Simulation summary

| Formula | Symmetry | System | experiment | Functional | Remark | Result |
|---|---|---|---|---|---|---|
| AgCd2GaSe4 | Cm | +1% biaxial strain parallel to (010) | unstrained AgCd2GaSe4 (Pmn21): band gap 1.7 eV (293 K, optical absorption edge) | DFT-r2SCAN | doubtful: the gap is so narrow that the bands may be crossed or inverted | calculated smallest direct gap 0.054 eV |
| W2CrTe4Se2 | P3m1 | ferromagnetic configuration | - | vdW-DF-cx | doubtful: it includes the strain energy of another functional's geometry | formation energy -0.1 eV per atom |
| LaNiO2 | P4/mmm | uniaxially strained by +1.6% along [001] | - | HISS | - | magnetic moment 0.2 μB per atom |
| ordered Ge0.8Si0.2C | R3m | - | - | rev-vdW-DF2 | - | formation energy 0.8 eV per atom |
| C5H10CdN4O4S2 | P212121 | P = 2 GPa | - | r2SCAN+D3(BJ) | - | lattice constant a 8.045 Å; lattice constant b 9.159 Å; lattice constant c 14.11 Å; density 2.342 g/cm³; mean distance to the nearest neighbour 1.206 Å; shortest distance from C to its first shell of neighbours 1.085 Å |
| PtZrSnSe6 | P312 | - | - | rev-vdW-DF2 | - | formation energy -0.6 eV per atom |
| Sr4Au3Sb | I4/mmm | - | - | DFT-r2SCAN | - | density of states within about 0.2 eV of the Fermi level 0.525 states/eV per atom; shear modulus (Hill average) 19.96 GPa; Young's modulus (Hill average) 51.64 GPa; elastic constant C11 64.62 GPa; elastic constant C12 34.25 GPa; elastic constant C13 26.49 GPa |
| C12O12Ru4S4 | I-43m | - | - | DFT-HSE06 | doubtful | hole mass (harmonic mean over directions) 7.903 m_e |
| La2Rh3Zn | R-3m | - | - | DFT-PBEsol | - | lowest optical phonon at the zone centre (negative if imaginary) 77.29 cm⁻¹ |
| Pt5NiSnSi2 | I-4m2 | - | - | PET-OMat-S (machine-learned potential) | - | bulk modulus 163 GPa |
| Rh2Pd3 | R-3m | at 4 GPa | - | DFT-r2SCAN | - | lattice constant a 2.724 Å; lattice constant c 33.21 Å; density 12.26 g/cm³; mean distance to the nearest neighbour 2.680 Å; shortest distance from Rh to its first shell of neighbours 2.620 Å; longest distance from Rh to its first shell of neighbours 2.724 Å |
| Ca3Sc2O6 | I4/mmm | - | - | DFT-PBEsol | without LO-TO splitting | highest zone-center phonon 713 cm⁻¹ |
| rock-salt TaC | Fm-3m | - | volume 11.04 Å³/atom (diffraction) | DFT-PBEsol | - | volume 11 Å³ per atom |
| CrSeBr | C2/m | 120° spiral magnetic order | - | rVV10 | - | mean distance to the nearest neighbour 2.547 Å |
| Rb2Sc2Sb2S | I4/mmm | - | - | PET-MAD-S 1.6 (machine-learned potential) | without LO-TO splitting | highest zone-center phonon 376 cm⁻¹ |
| In3Ga3AsN5 | Pm | - | - | PET-MAD-S 1.6 (machine-learned potential) | - | lowest optical phonon at the zone centre (negative if imaginary) 32.38 cm⁻¹ |
| HgWF6 | R-3 | - | - | DFT-HSE06 | - | calculated band gap 1.9 eV |
| monoclinic BaBiO3 | C2/m | - | volume 16.42 Å³/atom (diffraction) | DFT (LDA) | - | volume 16 Å³ per atom |
| Cu2ZnGeS2Se2 | Fmm2 | - | - | r2SCAN0 | - | volume 20 Å³ per atom |
| Fe6CoSi7 | P4/mmm | - | - | DFT-r2SCAN | - | density of states within about 0.4 eV of the Fermi level 0.360 states/eV per atom; spin polarisation near the Fermi level 21.73 %; largest spin moment on one atom 0.904 μB |
| MoReTe4 | P21/m | - | - | SCAN | doubtful: it includes the strain energy of another functional's geometry | formation energy -0.1 eV per atom |
| FeCo9Pt2 | P3m1 | - | - | DFT-PBEsol | - | volume 12 Å³ per atom |
| CsRbK2Ca4Bi4 | I4mm | - | - | DFT-HSE06 | - | calculated smallest direct gap 1.533 eV |
| NbMo5Ir2 | P-4m2 | - | - | MS2 | doubtful: it includes the strain energy of another functional's geometry | formation energy -0.1 eV per atom |
| Hf3Si2 | P4/mbm | - | - | PBEsol+SOC | - | density of states within about 0.2 eV of the Fermi level 0.698 states/eV per atom |
| Ta2Se5 | Pmmn | - | - | r2SCAN+D3(BJ) | - | volume 32 Å³ per atom |
| C18H12N2O2 | P-1 | - | volume 9.83 Å³/atom (diffraction) | HSE06+D3(BJ) | - | volume 10 Å³ per atom |
| Cs2Hg2Se3 | C2/m | - | - | evGW0@PBEsol | - | calculated band gap 1.1 eV |
| Be2BO3H | R-3c | - | - | DFT-r2SCAN | - | hole mass (harmonic mean over directions) 1.475 m_e |
| FePd3Au | Cmcm | using the FePd3Cu cell parameters | - | DFT-r2SCAN | - | magnetic moment 0.8 μB per atom |
| CdInAsS | R3m | - | - | PET-MAD-S 1.6 (machine-learned potential) | - | elastic constant C44 17.45 GPa; Poisson's ratio (Hill average) 0.341; longitudinal speed of sound in a polycrystal 4.024 km/s; transverse speed of sound in a polycrystal 1.979 km/s; elastic Debye temperature 220.5 K |
| FeSeO4 | Cmcm | - | - | PBEsol+SOC | not the ground state | density of states within about 0.4 eV of the Fermi level 0.491 states/eV per atom; largest spin moment on one atom 3.160 μB; largest orbital moment on one atom, in size 0.022 μB |